{"formula": "ZnCd4S2Se3", "sg": "Imm2", "xc": "TASK", "calculated smallest direct gap [eV]": 2.232}
{"formula": "1T-PdSe2", "sg": "P-3m1", "xc": "r2SCAN+D3(BJ)", "remark": "without LO-TO splitting", "highest zone-center phonon frequency [cm-1]": 232, "experiment": "PdSe2 (orthorhombic puckered pentagonal layered, Pbca): highest zone-centre phonon = 271.5 cm⁻¹ (300 K, Raman)"}
{"formula": "LaY2NC2", "sg": "P-3m1", "xc": "PBEsol", "lowest optical phonon at the zone centre (negative if imaginary) [cm⁻¹]": 106.8}
{"formula": "Zn2Si", "sg": "Fm-3m", "case": "biaxially strained by +2% in the (001) plane, cell otherwise fixed", "xc": "r2SCAN+D4", "calculated band gap [eV]": 0.00}
{"formula": "In3O2", "sg": "R-3m", "xc": "PBEsol", "remark": "without LO-TO splitting", "highest zone-center phonon frequency [cm-1]": 330}
{"formula": "Ti2Ir2BiSb", "sg": "P-4m2", "xc": "optB88-vdW", "remark": "doubtful", "mean electron effective mass [m_e]": 0.69}
{"formula": "δ1-MoN", "case": "shear strain of +2.4% between the [11-20] and [0001] directions", "xc": "PET-OMat-S (machine-learned potential)", "lowest optical phonon at the zone centre (negative if imaginary) [cm⁻¹]": 348.6}
{"formula": "Sc2RhAu", "sg": "P4/mmm", "xc": "r2SCAN-L", "formation energy [eV/atom]": -0.87}